At the GW (G₀W₀@PBE) level, zinc-blende BP (space group F-43m) (-3% uniaxial strain along [111]) shows a calculated minimum direct band gap of 3.959 eV. When BP (F-43m) is measured, the smallest direct gap is 4.25 eV (film, photo- and electroreflectance).
At the HSE06@PBE level, HgMgS₂ (space group P4̄m2) (+1% biaxial strain in the (001) plane) shows a calculated minimum direct band gap of 2.122 eV.
According to HSE06@PBE, hexagonal La₂O₂S (at 6 GPa) has a calculated minimum direct band gap of 4.970 eV.
According to PBEsol+D3, KF (space group Fm3̄m) (+2% biaxial strain in the (001) plane, other dimensions held) has a calculated minimum direct band gap of 6.038 eV. Measurements on unstrained KF (rock salt, Fm-3m) find a band gap of 10.8 eV (mostly low-temperature values).
At the GW (G₀W₀@PBE) level, tetragonal TiPbO₃ shows a calculated minimum direct band gap of 4.005 eV.
At the HSE03 level, SnZrS₄ (space group I4̄) shows a calculated minimum direct band gap of 2.353 eV.
At the HSE06 hybrid DFT level, antifluorite Li₂Te (space group Fm3̄m) (-1.2% uniaxial strain along [111]) shows a calculated minimum direct band gap of 3.960 eV.
At the PBE0 level, VLuS₄ (space group I4₁/amd) shows a calculated minimum direct band gap of 2.230 eV.